Computed values

* rock-salt InN (Fm-3m), -1.5% uniaxial strain along [110]: optB88-vdW volume 13.2 Å³ per atom [experiment: unstrained InN (P63mc): volume 15.39 Å³/atom (diffraction)]
* Nb2CuGe (P4/mmm): rSCAN (remark: doubtful: it includes the strain energy of another functional's geometry) energy of formation -0.18 eV per atom